Simulation summary

orthorhombic Co2Ge2NiPtSi2 in Pmm2, 1:1 superlattice
functional: optB88-vdW
theoretical band gap: 0.00 eV

orthorhombic CoFe2Pt3Rh2 in Pmm2
functional: PBE
density: 14.34 g cm⁻³
mean NN distance: 2.667 Å
a-axis lattice constant: 3.786 Å
lattice parameter b: 3.849 Å
unit-cell parameter c: 7.642 Å
average nearest-neighbor distance around Rh (CN = 12): 2.705 Å

PtSe2, sheet, two layers, turned 180°, Se over a deeper Se
functional: LDA
remark: doubtful
CBM depth below vacuum: 4.72 eV

cuprite-type disilver oxide
functional: LDA
average volume per atom: 16.9 Å³/atom
experiment: volume = 17.98 Å³/atom (diffraction)

cubic titanium in Fm-3m
functional: PBEsol
density: 4.790 g cm⁻³
mean NN distance: 2.863 Å
a-axis lattice constant: 4.049 Å
average nearest-neighbor distance around Ti (CN = 12): 2.863 Å
experiment: Ti (P63/mmc): density = 4.5 g/cm³ (298 K); Ti (fcc, Fm-3m): a = 4.02 Å (film, nanostructure, nanocrystalline, initial growth stage, ion-beam sputtered)

L10 PdPt, 1:1 superlattice
functional: MS2
theoretical band gap: 0.00 eV

NiPdGeSi in Pm, 1 + 1 superlattice
functional: r2SCAN
remark: doubtful: it includes the strain energy of another functional's geometry
enthalpy of formation: -0.38 eV atom⁻¹

tetragonal BInSb2 in P-4m2
functional: PBEsol
average volume per atom: 25.4 Å³/atom

Ga2SeTe, two-dimensional (2D) nanosheet
functional: LDA
remark: doubtful
valence band maximum below the vacuum level: 5.28 eV

MoSTe, two-dimensional (2D) nanosheet, bilayer, 0° twist, S at the hollow site
functional: LDA
remark: doubtful
WF: 3.52 eV

GaInS2, two-dimensional (2D) nanosheet
functional: MACE-MPA-0+D3(BJ) (machine-learned potential)
enthalpy of formation: -0.58 eV atom⁻¹

Ta4NbVN6 in P-6, 1 + 1 superlattice
functional: PBEsol
theoretical band gap: 0.00 eV

matlockite-type BaFI
functional: PBE0
theoretical band gap: 5.46 eV

monoclinic Pb2S2SeSn2Te in Pm, 1:1 superlattice
functional: optB88-vdW
average volume per atom: 30.2 Å³/atom

InGaSeTe, sheet, two layers, parallel, Te over In
functional: HSEsol
remark: doubtful
CBM depth below vacuum: 4.45 eV

tetragonal CeHfO4 in P4/mmm, 1:1 superlattice
functional: PBE
remark: doubtful
harmonic mean of the directional hole effective masses: 1.361 m_0

monoclinic Al2Ga2NP3 in Cm, 2:2 superlattice
functional: LDA
enthalpy of formation: -0.51 eV atom⁻¹

monoclinic FePRuSi in Pm, 2:2 superlattice
functional: PBEsol
enthalpy of formation: -0.63 eV atom⁻¹

hexagonal MoS2Se2W in P-6m2, 4:4 superlattice
functional: GFN1-xTB (tight binding)
elastic tensor component C33: 82.03 GPa
elastic tensor component C44: 10.85 GPa
Poisson's ratio (Hill): 0.259

Ag2Li4BiSb in P4/mmm, 1 + 1 superlattice
functional: PBE
remark: doubtful: the cells may differ in a second way, such as a distortion that only some of them made, so their differences needn't come from the stated change
density of states N(E) averaged over approximately EF ± 0.4 eV: 0.191 states/eV per atom

Sb2SnTe4, two-dimensional (2D) nanosheet, bilayer, 0° twist, Te over deeper-lying Te
functional: PBE
CBM depth below vacuum: 4.31 eV

AlGaPAs in P-4m2, 2 + 2 superlattice
functional: HSE06@PBE
theoretical band gap: 1.85 eV

trigonal Cu2GaO4Sc in P-3m1, 1:1 superlattice
functional: PBEsol
ε∞ (isotropic average): 6.064
static refractive index n(0) averaged over directions: 2.463

trigonal Cd2GeN4Si in P3m1, 2:2 superlattice
functional: PBE+D3(BJ)
theoretical band gap: 0.00 eV

trigonal MoReSSeTe2 in P3m1, 1:1 superlattice
functional: LDA+SOC
density of states N(E) averaged over approximately EF ± 0.4 eV: 0.445 states/eV per atom

calcium dichloride, two-dimensional (2D) nanosheet, bilayer, 180° twist, Cl on top of Cl
functional: optB88-vdW
theoretical direct gap Eg,dir: 5.814 eV

1T-NiTe2 in P-3m1
functional: r2SCAN
remark: doubtful: it includes the strain energy of another functional's geometry
enthalpy of formation: -0.22 eV atom⁻¹
experiment: formation enthalpy = -21 kcal/mol (298 K)

monoclinic AlInN2 in Cm
functional: PBEsol
average nearest-neighbor distance around Al (CN = 4): 1.933 Å

hcp platinum in P63/mmc
functional: rev-vdW-DF2
density of states N(E) averaged over approximately EF ± 0.4 eV: 1.544 states/eV per atom

monoclinic yttrium orthoniobate in P2/c
functional: RPBE
CBM effective mass: 2.01 m_0

gallium monoselenide, two-dimensional (2D) nanosheet, bilayer, 180° twist, Se on top of Se
functional: r2SCAN
CBM depth below vacuum: 3.75 eV

indium(II) telluride, two-dimensional (2D) nanosheet, bilayer, 0° twist, Te at the hollow site
functional: PBE+D3
theoretical band gap: 1.01 eV